compound & symmetry & functional & result & measured \\
\hline
CdZn4Se5 & R3m & r²SCAN + SOC & r2SCAN band gap with spin-orbit coupling 1.28 eV & Cd0.2Zn0.8Se (alloy, zincblende, F-43m): band gap = 2.37 eV (film, 300 K, spectroscopic ellipsometry) \\
Ga2S3 & Imm2 & r2SCAN meta-GGA & Vzz(Ga) -6.00 ×10²¹ V/m²; ηQ(Ga) 0.14; magnitude of the Ga quadrupole coupling constant 24.8 MHz; highest ν_NQR(Ga) 12.4 MHz & - \\